Calculated properties

Compound & Space group & System & Functional & Remark & Result & experimental value \\
\hline
rock-salt strontia & - & - & r²SCAN & - & computed smallest direct gap 3.846 eV & smallest direct gap = 5.79 eV (NaCl type, single crystal, 2 K, direct gap at X point) \\
ScGe$_2$SbTe$_5$ & P3m1 & +2% (0001) biaxial strain & rev-vdW-DF2 & - & computed smallest direct gap 0.388 eV & - \\
TiGeO4 & Cmmm & - & GGA-PBE & - & computed smallest direct gap 1.254 eV & - \\
ordered W$_{0.5}$Mo$_{0.5}$S$_2$ & Cc & - & optB88-vdW & - & computed smallest direct gap 1.175 eV & W0.5Mo0.5S2 (alloy, 2H, P63/mmc): smallest direct gap = 1.94 eV (80 K, reflectance spectroscopy) \\
Sb4Se3Te3 & - & sheet, +2.25% uniaxial strain along a shortest lattice vector, other dimensions held & GGA-PBE & - & computed smallest direct gap 0.842 eV & - \\
RbMnSb & P4/nmm & - & HSE & - & computed smallest direct gap 1.723 eV; largest spin moment on one atom 4.298 μB & ordered moment = 4.22 μB (powder, for Mn, 9.9 K, neutron diffraction) \\
MgGeO$_2$ & C2/m & - & HSE06@PBE & - & computed smallest direct gap 3.710 eV & - \\
Y$_2$CdSe$_4$ & P3m1 & pressurized to 1.5 GPa & GGA-PBEsol & - & computed smallest direct gap 0.532 eV & - \\
hexagonal boron nitride & - & ε = +2% along [1-100], all other strain components zero & GFN1-xTB (tight binding) & - & computed smallest direct gap 3.271 eV & BN (hexagonal (layered), P63/mmc): smallest direct gap = 6.42 eV (film, 300 K, photocurrent excitation spectroscopy) \\
K$_2$TaNbO$_6$ & Fm-3m & - & HSE06@PBE & - & computed smallest direct gap 3.709 eV & - \\
CdZn$_2$O$_3$ & Imm2 & -1.5% (001) biaxial strain & GGA-PBEsol & doubtful: the gap is so narrow that the bands may be crossed or inverted & computed smallest direct gap 0.050 eV & - \\
rhombohedral Cr1 Lu1 O3 & R3̄ & with the lattice vectors of LaCrO₃ & HSE & - & computed smallest direct gap 3.664 eV; largest spin moment on one atom 2.885 μB & Cr1 Lu1 O3 (Pnma): ordered moment = 2.76 μB (for Cr, at 1.5 K, by neutron diffraction, on a powder) \\
La$_2$ScAlO$_6$ & P-6m2 & - & HSE & - & computed smallest direct gap 5.071 eV & - \\
Mg$_2$AsI & P3m1 & -0.75% (10-10) biaxial strain & LDA & - & computed smallest direct gap 1.485 eV & - \\
ZnHgH$_3$F & Amm2 & - & HSE & - & computed smallest direct gap 2.748 eV & - \\
Cs$_5$LiTe$_3$ & P-62m & pressurized to 2 GPa & HSE06@PBE & - & computed smallest direct gap 2.029 eV & - \\